DFT results

- BMg₂NbO₆ in Pnma, No. 62: r2SCAN meta-GGA atomic volume 10 Å3/atom
- Ba2SrIn2 in P4/mbm: r2SCAN meta-GGA atomic volume 44 Å3/atom
- CrO₆PaY in P312, No. 149: r2SCAN meta-GGA atomic volume 13 Å3/atom
- C₁₉H₁₅F₃N₂ in P1̄, No. 2: r2SCAN+rVV10 atomic volume 10 Å3/atom
- SnTa(PO4)3 in R3c: r2SCAN meta-GGA atomic volume 14 Å3/atom
- Nb5Ag in Cmmm: r2SCAN meta-GGA atomic volume 18 Å3/atom
- Rb₃Sm₂Te₆Y in C2/m, No. 12: r2SCAN+rVV10 atomic volume 38 Å3/atom
- Ac2PaSnN5 in Cmc21: r2SCAN meta-GGA atomic volume 17 Å3/atom
- Ga₄MoTi₃ in Pmn2₁, No. 31: r2SCAN meta-GGA atomic volume 15 Å3/atom
- Cr₂O₈P₂Zn in C2/c, No. 15: r2SCAN+U atomic volume 12 Å3/atom
- CsCl-type MnHg in Pm-3m: r2SCAN meta-GGA atomic volume 18 Å3/atom [measured: volume = 18.38 Å³/atom (diffraction)]
- MgAuZn11 in C2/m: r2SCAN meta-GGA atomic volume 15 Å3/atom
- LaRhSb in P6₃/mmc, No. 194: r2SCAN+rVV10 atomic volume 25 Å3/atom
- GaNb₆Rh in Pm3̄, No. 200: r2SCAN meta-GGA atomic volume 17 Å3/atom
- GeNa₄S₄ in P4̄2₁c, No. 114: r2SCAN meta-GGA atomic volume 23 Å3/atom
- iridium tetrafluoride (IrF₄) in P2₁2₁2₁, No. 19: r2SCAN meta-GGA atomic volume 13 Å3/atom
- C₁₄H₁₀ClNO₆ in P1̄, No. 2: r2SCAN+rVV10 atomic volume 10 Å3/atom
- S₂SeY₄ in R3̄m, No. 166: r2SCAN meta-GGA atomic volume 24 Å3/atom
- HfNi9Ge2 in P4/mmm: r2SCAN meta-GGA atomic volume 12 Å3/atom
- Cu₂Pt₂Zr in C2/m, No. 12: r2SCAN meta-GGA atomic volume 15 Å3/atom
- BaO₂PPa in P4mm, No. 99: r2SCAN meta-GGA atomic volume 22 Å3/atom
- GeMn₂MoN in P4/mmm, No. 123: r2SCAN meta-GGA atomic volume 13 Å3/atom
- Hf2Mn3Ga in P63/mmc: r2SCAN meta-GGA atomic volume 16 Å3/atom
- NdCoSi in P4/nmm: r2SCAN meta-GGA atomic volume 19 Å3/atom